DFT-LDA predicts that Ru3Mo2 [No. 156] has a theoretical energy gap of 0.00 eV.
mTASK predicts that NbGeSi2O8 [No. 6] has a theoretical energy gap of 0.00 eV.
HSEsol gives Ge2SnSSe2 [No. 5] (C2 order with 50% unlike pairs) a theoretical energy gap of 0.31 eV.
optPBE-vdW gives Rh5V4Nb [No. 123] a theoretical energy gap of 0.00 eV.
SCAN gives Sn4CuAg4Au [No. 6] (at 4 GPa) a theoretical energy gap of 0.00 eV.
HLE16 predicts that KMgCuS2 [P2/c] has a theoretical energy gap of 4.05 eV.
PBEsol+DMFT predicts that MoSrO3 [No. 74] (+0.8% biaxial strain in the (001) plane) has a theoretical energy gap of 0.00 eV.
WC gives Zn2SrTe3 [No. 164] a theoretical energy gap of 0.00 eV.
HSE06@PBE predicts that a sheet of GaInSSe (+0.75% biaxial strain in its plane) has a theoretical energy gap of 2.45 eV.
rev-vdW-DF2 gives Zr3Rh2PdAlIn2 [Amm2] (+2% biaxial strain in the (001) plane) a theoretical energy gap of 0.00 eV.
rSCAN predicts that AlPdLa [No. 187] has a theoretical energy gap of 0.00 eV.
DFT-LDA predicts that CsTlHg2Sb2 [P-3m1] has a theoretical energy gap of 0.00 eV.
HSE06@PBE predicts that CdKCO3F [No. 187] has a theoretical energy gap of 3.76 eV. In the lab, it shows an optical gap of 5.11 eV (powder, diffuse reflectance).
r²SCAN+D3(BJ) predicts that CSe2 [Cmce] (at 4 GPa) has a theoretical energy gap of 1.27 eV.
DFT (r2SCAN) predicts that W4Ta2Ti [No. 12] has a theoretical energy gap of 0.00 eV.
DFT (PBEsol) gives D022 Pt3V (-3% uniaxial strain along [001]) a theoretical energy gap of 0.00 eV.
HSE06+D3(BJ) predicts that TiSe3 [No. 63] (-1.2% biaxial strain in the (010) plane) (remark: doubtful) has a theoretical energy gap of 0.30 eV.
DFT (PBEsol) gives Ga3NiLa [No. 107] (+1.5% uniaxial strain along [001], other dimensions held) a theoretical energy gap of 0.00 eV.
hybrid DFT (HSE06) predicts that Al3Ga3InAs7 [No. 160] has a theoretical energy gap of 1.23 eV.
DFT (r2SCAN) gives CaB2S4 [Cccm] a theoretical energy gap of 2.52 eV.
PBEsol+DMFT gives VTiSTe3 [No. 156] (on the lattice of TiTaSTe3) a theoretical energy gap of 0.00 eV.
WC gives RhAgSe2 [No. 166] a theoretical energy gap of 0.00 eV.
WC predicts that NbLu2KO6 [No. 14] has a theoretical energy gap of 3.23 eV.
DFT (r2SCAN) predicts that Hf2PbBaO6 [No. 25] has a theoretical energy gap of 4.06 eV.
DFT (r2SCAN) gives BaSrCl4 [P4/mmm] (+0.8% biaxial strain in the (110) plane) a theoretical energy gap of 5.63 eV.
DFT (r2SCAN) gives YbPt5 [P6/mmm] (remark: 4f levels left out) a theoretical energy gap of 0.00 eV.
GFN1-xTB (tight binding) predicts that Al2B5N4P3 [No. 44] has a theoretical energy gap of 0.00 eV.
DFT (r2SCAN) gives GaCoRuTa [No. 216] (+2% biaxial strain in the (111) plane, other dimensions held) a theoretical energy gap of 0.00 eV.
rSCAN predicts that Cu2Co2Ti3 [No. 139] (at 3 GPa) has a theoretical energy gap of 0.00 eV.
DFT-LDA predicts that NiRuMoW [No. 25] (-0.8% uniaxial strain along [010]) has a theoretical energy gap of 0.00 eV.
hybrid DFT (HSE06) predicts that Li6UO6 [R-3m] (+3% biaxial strain in the (0001) plane) has a theoretical energy gap of 4.03 eV.
optB88-vdW gives TlLaTe2 [No. 166] a theoretical energy gap of 0.94 eV.